Simulation summary

* K2SiAs2 in Ibam: HSE06, on the structure from r2SCAN+rVV10, of the electrons alone, at long wavelengths HSE06 birefringence 0.553, index of refraction calculated with HSE06 2.342
* B1 SrO: Slack's formula on r2SCAN's elastic constants lattice thermal conductivity at 300 K from the Slack model 37.9 W/m·K; vs observed: thermal conductivity 12 W/(m K) (300 K)
* Ca3Nb2O8 in R-3m: r2SCAN net magnetization 0.0 μB per atom
* Ag2InAlO4 in P-3m1: HSE06 mean atomic volume 13 Å³/atom
* MgZrO3 in R-3, temperature: 300, mass of: Zr, mass: 24.3: Boltzmann equation in r2SCAN, with Zr's mass set to 24.3 relative coherence contribution to the lattice thermal conductivity at 300 K (BTE, r2SCAN, one element's mass changed) 4.60 %, four-phonon contribution to the total scattering rate of heat-carrying phonons at 300 K with one element's mass modified (BTE, r2SCAN) 5.3 %, phonon MFP at 50% κ_L accumulation at 300 K from the r2SCAN BTE with the atomic mass of one element modified 36.2 nm, lattice thermal conductivity along the a axis at 300 K from the Boltzmann transport equation in r2SCAN with the atomic mass of one element changed 11.72 W/m·K, b-axis lattice thermal conductivity at 300 K (BTE, r2SCAN) with the atomic mass of one element changed 11.72 W/m·K, r²SCAN Boltzmann transport lattice thermal conductivity κ_lat along c at 300 K with an artificial mass for one element 11.08 W/m·K
* LiSc3S4 in Cmmm: r2SCAN spread of the SC gap Δ(k) over the FS (r2SCAN, incl. any SOC correction) 173 %, intrinsic London penetration depth from r²SCAN, with any correction for spin-orbit coupling 54 nm, r2SCAN superconducting coherence length in the clean limit, including any spin-orbit correction 1229 nm, λ_ep⟨(ħω)²⟩ in r²SCAN, including any correction for spin–orbit coupling 245 meV², α²F-weighted log-average phonon energy from r2SCAN, including any correction for SOC 21.7 meV, B_c(0 K) 4 mT
* Al4C2SeS in I-4: Boltzmann equation in r2SCAN off-diagonal share of the lattice thermal conductivity at 300 K from r2SCAN Boltzmann transport 0.29 %, κ_ph anisotropy ratio (max/min, 300 K, r2SCAN-BTE) 1.07, lattice thermal conductivity along the least conductive direction at 300 K (r2SCAN) 32.6 W/m·K, mean phonon Γ/ω at 300 K (r2SCAN BTE) 0.35 %, BTE-calculated mean phonon thermal conductivity κ_ph at 300 K using the r²SCAN functional 33.41 W/m·K
* C38-type MnAlGe: r2SCAN ρλ 20.0 10⁻¹⁶ Ω m², ρλ along the best axis 18.8 10⁻¹⁶ Ω m², worst-axis ρλ product 20.7 10⁻¹⁶ Ω m², spin polarization P of the electric current (P < 0 for minority spin) 43 %
* Zr8N5 in P-4m2: r2SCAN r2SCAN electron-phonon resistivity at 300 K in the lowest-resistivity direction, including any SOC correction 37.92 micro-ohm cm
* YAlC in Cmcm: r2SCAN phonon-limited resistivity along the most conductive direction at 300 K 14.18 micro-ohm cm
* Sc6CP2 in P21/c: r2SCAN net magnetization 0.2 μB per atom
* InAl4Sb5 in Imm2: r2SCAN+rVV10 formation energy per atom -0.2 eV atom⁻¹
* Ta6Co7 in R-3m: Meep, on r2SCAN WGP extinction ratio at 193 nm 19.5 dB, wire-grid transmittance T at λ = 193 nm 32 %
* Hf2AlSi2 in Immm: r2SCAN bulk modulus K 148 GPa
* Cu2ZnSiSe2S2 in C2: r2SCAN electronic part of the relative permittivity (ε_el) 7.52
* AgCdGaTe3 in I-42d, (110) surface: r2SCAN ionization potential (IP) 5.4 eV